Simulation summary

Compound & Symmetry & Functional & V/N [Å3/atom] & experimental value \\
\hline
K$_{2}$MoCl$_{6}$ & Fm$\bar{3}$m & PBEsol & 26 & volume 26.55 Å³/atom (diffraction) \\
Ga$_{2}$Al$_{2}$As$_{3}$P & Pm & PBEsol & 22 & - \\
LaYAl$_{2}$O$_{6}$ & R32 & PBE & 11 & - \\
PbCaTi$_{2}$O$_{6}$ & I$\bar{4}$2m & AM05 & 12 & - \\
TiNbGeSi$_{3}$ & C2 & SevenNet-l3i5 (machine-learned potential) & 15 & - \\
GaSc$_{3}$B$_{2}$N$_{6}$ & Cm & PET-OMAD-S (machine-learned potential) & 11 & - \\
FePt2Ni & P4/mmm & EAM (force field) & 13 & - \\
InGaAl₂O₆ & Cm & SevenNet-0 (machine-learned potential) & 11 & - \\
Sn$_{4}$SSe$_{7}$ & C2 & PBE & 34 & - \\
Ir$_{3}$Rh & C2/m & PBEsol & 14 & - \\
Sc$_{2}$InGaO$_{6}$ & R3 & PBE & 12 & - \\
HfZrN$_{2}$O & Cm & PBEsol & 12 & - \\